DFT results

compound & space group & system & measured & functional & V/N [Å³/atom] \\
\hline
rhombohedral Sb & - & - & volume = 29.96 Å³/atom (4 K, diffraction) & PET-OMAD-S (machine-learned potential) & 29.8 \\
silver indium iron telluride AgInFe2Te4 & I-42m & - & - & DFT-PBEsol & 28.8 \\
Ru-Co-Cu-Al compound Ru2Co2Cu3Al7 & P4mm & at 3 GPa & - & PET-OMat-S (machine-learned potential) & 12.7 \\
Ti3Mo3Co7 & R3m & -0.75% biaxial strain in the (11-20) plane & - & r²SCAN+rVV10 & 12.3 \\